DFT results

[r2SCAN+U] cesium hexafluoronickelate(IV) (Cs2NiF6) (space group #225): net magnetization = 0.00 μB per atom
[r²SCAN] Hf2Mo2N (space group P4/mmm): ρ = 12.39 g/cm^3, cohesive energy = 6.53 eV atom⁻¹, DOS at the Fermi level = 0.687 per eV per atom
[r²SCAN] BaPbO3 (space group Imma), (001) surface: surface energy per unit area = 0.97 J/m^2
[r2SCAN+U+rVV10] Mn2SnSiO6 (space group P-1): V/N = 12.1 A^3/atom
[r2SCAN+rVV10] tellurium disulfide (TeS2) (space group #164): formation energy from the elements = 0.09 eV atom⁻¹
[r²SCAN] Nb3Cr2In (space group #6): largest local moment = 2.84 Bohr magnetons, magnetisation μ0M = 0.00 T, abs((N_↑ − N_↓)/(N_↑ + N_↓)) at EF = 0.00 %
[r2SCANh] Li27Mg6Mn5N22 (space group #1): calculated energy gap = 0.64 eV
[r2SCAN+U] ZnFeInO4 (space group #8): V/N = 11.9 A^3/atom
[the RPA on the bulk modulus (on r2SCAN's orbitals)] Th3Ga2S2 (space group #71): bulk modulus in the random-phase approximation = 95 GPa
[r²SCAN] Sr2NiGa5Si (space group #194): V/N = 21.4 A^3/atom
[r2SCAN+U] pyrochroite manganous hydroxide: net magnetization = 0.00 μB per atom
[HSE] FeGaAlRhO6 (space group #156): calculated energy gap = 2.13 eV
[r²SCAN] YMn2Al2 (space group #139): formation energy from the elements = -0.29 eV atom⁻¹
[the learned potential PET-OMATPES, at its own relaxed structure and not DFT's] TaCo6Ge6 (space group #191): MLIP-relaxed volume = 12.61 A^3/atom, formation energy ΔEf with structures relaxed and evaluated by a machine-learned interatomic potential = -0.093 eV atom⁻¹, ML-potential decomposition energy (negative if stable, all structures relaxed with the same potential) = 99 meV per atom
[r2SCAN+rVV10] BiIr2O7 (space group Imma): ρ = 8.96 g/cm^3, energy above the lowest-energy combination of other phases = 71 meV per atom, cohesive energy = 4.66 eV atom⁻¹, DOS at the Fermi level = 0.32 per eV per atom
[r2SCAN+rVV10] Sc3Si4Bi3 (space group C2/m): V/N = 22.9 A^3/atom
[HSE] Mg3VO4 (space group #65): V/N = 9.4 A^3/atom
[r²SCAN] Hf7Si (space group #29): ρ = 12.62 g/cm^3, energy above the lowest-energy combination of other phases = 69 meV per atom, cohesive energy = 6.38 eV atom⁻¹, DOS at the Fermi level = 0.71 per eV per atom
[r²SCAN] Mg3Ru2 (space group #213): formation energy from the elements = -0.14 eV atom⁻¹
[r²SCAN] NaLiTe (space group #129): V/N = 25.0 A^3/atom; vs expt.: NaLiTe (Pnma): volume 25.07 Å³/atom (diffraction)
[r²SCAN] CaAg4O3 (space group Ima2): formation energy from the elements = -0.92 eV atom⁻¹
[UppASD on a fit to orders in HSE06] NaFeS2 (space group #122): Néel temperature used in the spin-dynamics simulation = 1302 K, frequency at the top of the magnon spectrum at room temperature = 35.4 THz
[r²SCAN] ThCr2Si2-type BaPd2As2, (112) face: surface energy per unit area = 0.56 J/m^2
[r2SCAN+U] Fe2SiO5 (space group #141): bulk elastic modulus = 195 GPa
[r²SCAN] Ni6SiB (space group Pmc21): V/N = 10.0 A^3/atom
[r2SCAN+rVV10] wurtzite magnesium selenide, nonmagnetic calculation: V/N = 26.1 A^3/atom
[r²SCAN] LaMn3Cr4O12 (space group #204): G-modulus = 113 GPa, Young's modulus of elasticity = 289 GPa
[r2SCAN+rVV10] RuVO5 (space group #62): ρ = 4.21 g/cm^3, cohesive energy = 5.44 eV atom⁻¹
[r²SCAN] Cs4CuAu3Ge4S16 (space group Cmmm): ρ = 3.46 g/cm^3, energy above the lowest-energy combination of other phases = 16 meV per atom, cohesive energy = 3.49 eV atom⁻¹
[r2SCAN+rVV10] Ti2VSiP5 (space group P21/c): net magnetization = 0.00 μB per atom
[r2SCAN+rVV10] Cs2BaTe2 (space group #72): V/N = 55.9 A^3/atom
[r2SCAN+rVV10] MgRh3Sb4 (space group P63/mmc), no spin: ρ = 8.30 g/cm^3, cohesive energy = 4.23 eV atom⁻¹, DOS at the Fermi level = 0.484 per eV per atom